How well do first-principles methods describe alpha-AlAsO4?

Volume. In the lab it is 13.66 Å³/atom (diffraction). Calculations give 14.22 Å³/atom with hybrid DFT (HSE06), 13.41 Å³/atom with r²SCAN+D4, 14.59 Å³/atom with PET-OMat-S (machine-learned potential), 14.58 Å³/atom with DFT (PBE), 13.63 Å³/atom with SevenNet-0+D3(BJ) (machine-learned potential), 14.5 Å³/atom with SevenNet-0 (machine-learned potential), 13.77 Å³/atom with PET-OMat-S+D3(BJ) (machine-learned potential), 12.8 Å³/atom with DFT (LDA), 13.95 Å³/atom with MACE-MPA-0+D3(BJ) (machine-learned potential), 13.67 Å³/atom with r²SCAN0, 13.89 Å³/atom with DFT (PBEsol), 13.69 Å³/atom with SevenNet-l3i5+D3(BJ) (machine-learned potential), 13.74 Å³/atom with DFT (r2SCAN) and 13.32 Å³/atom with r²SCAN+rVV10.

Lattice constant a. In the lab it is 5.022 Å (α-quartz structure, 173 K, diffraction). Calculations give 5.034 Å with DFT (r2SCAN), 5.049 Å with DFT (PBEsol), 5.14 Å with DFT (PBE) and 5.107 Å with hybrid DFT (HSE06).

Formation energy. Measurements give -1431.1 kJ/mol, or -2.4721 eV/atom (formation enthalpy, 298.15 K). Calculations give -2.206 eV/atom with r²SCAN+rVV10, -2.163 eV/atom with MACE-MPA-0+D3(BJ) (machine-learned potential), -2.29 eV/atom with the RPA on formation and cohesion (on r²SCAN's orbitals), -2.016 eV/atom with DFT (PBEsol), -2.231 eV/atom with r²SCAN0, -1.968 eV/atom with DFT (PBE), -2.026 eV/atom with SevenNet-0+D3(BJ) (machine-learned potential), -2.207 eV/atom with vdW-DF2, -2.205 eV/atom with r²SCAN+D4, -2.115 eV/atom with DFT (LDA), -2.154 eV/atom with MACE-MPA-0 (machine-learned potential), -2.014 eV/atom with SevenNet-0 (machine-learned potential) and -2.175 eV/atom with DFT (r2SCAN).

Density. Measurements give 3.25 g/cm³, 3.32 g/cm³ (alarsite), 3.359 g/cm³ (trigonal) and 3.36 g/cm³ (trigonal, 293 K, X-ray density). Calculations give 3.229 g/cm³ with hybrid DFT (HSE06), 3.34 g/cm³ with DFT (r2SCAN), 3.42 g/cm³ with r²SCAN+D4, 3.45 g/cm³ with r²SCAN+rVV10, 3.149 g/cm³ with DFT (PBE), 3.36 g/cm³ with r²SCAN0 and 3.305 g/cm³ with DFT (PBEsol).

Lattice constant c. Measurements give 11.213 Å (293 K, X-ray diffraction) and 11.228 Å (diffraction). Calculations give 11.33 Å with hybrid DFT (HSE06), 11.47 Å with DFT (PBE), 11.27 Å with DFT (r2SCAN) and 11.33 Å with DFT (PBEsol).

Bulk modulus. Experiment gives 36 GPa (low-quartz type, single crystal, single-crystal X-ray diffraction in diamond-anvil cell). Calculations give 35 GPa with DFT (r2SCAN) and 38 GPa with r²SCAN+rVV10.